Calculated properties

Q: What does HSE give for RbB2F7 (space group Cm, monoclinic)?
A: The calculated smallest direct band-gap energy Eg,dir is 10.37 eV.

Q: What does r²SCAN give for TcBe4C3 (space group R-3m, rhombohedral) (remark: the magnetic order is undecided)?
A: The net spin moment is 0.0 μB/atom.

Task: estimate the r²SCAN+rVV10 result for Ti2C (space group R-3m).
Answer: largest principal plasma frequency 4.06 eV and difference between the maximum and minimum plasma frequencies 1.04 eV

Task: estimate the r²SCAN result for LiAlF4 (space group C2/c, monoclinic) (remark: without LO-TO splitting).
Answer: top zone-centre optical mode 694 cm-1

Experimentally, Ga2O3 (C2/m) has a volume of 10.44 Å³/atom (273 K, diffraction).
Task: estimate the r²SCAN result for Ga2O3 (space group P63/mmc, hexagonal).
Answer: cell volume per atom 10 Å³/atom

Task: estimate the r²SCAN result for Sr5Hg7Ti12O36 (space group Imm2, orthorhombic).
Answer: formation energy from the elements -2.7 eV/atom

Task: estimate the HSE result for Hg2P2Se6 (space group P-1).
Answer: calculated smallest direct band-gap energy Eg,dir 1.81 eV

Q: What does r²SCAN+rVV10 give for Ba2YPO6 (space group Fm-3m, cubic)?
A: The net spin moment is 0.0 μB/atom.